Q: What does PBEsol give for BaCaHg (I4mm)?
A: The volume per atom is 35.8 Å^3/atom.

Q: What does r2SCAN+rVV10 give for Ba2AcAu3Si3 (P3m1)?
A: The volume per atom is 26.2 Å^3/atom.

Q: What does r2SCAN give for InBO2 (R-3c)?
A: The volume per atom is 16.2 Å^3/atom.

Q: What does r2SCAN give for YbTh(PO4)2 (Pc)?
A: The volume per atom is 12.2 Å^3/atom.

Measurements on Cr2Se3 (R-3) find a volume of 19.49 Å³/atom (diffraction).
Task: estimate the r2SCAN result for rhombohedral Cr2Se3 (R-3).
Answer: volume per atom 20.5 Å^3/atom

Q: What does r2SCAN+rVV10 give for Na2AuBi (P63/mmc)?
A: The volume per atom is 26.0 Å^3/atom.

Measurements on PoO2 (Fm-3m) find a volume of 14.93 Å³/atom (diffraction).
Task: estimate the r2SCAN result for polonium dioxide (PoO2) (Pbcn).
Answer: volume per atom 15.6 Å^3/atom

Q: What does HSE06 give for Ba2TiO3(TeO3) (R3m)?
A: The volume per atom is 15.3 Å^3/atom.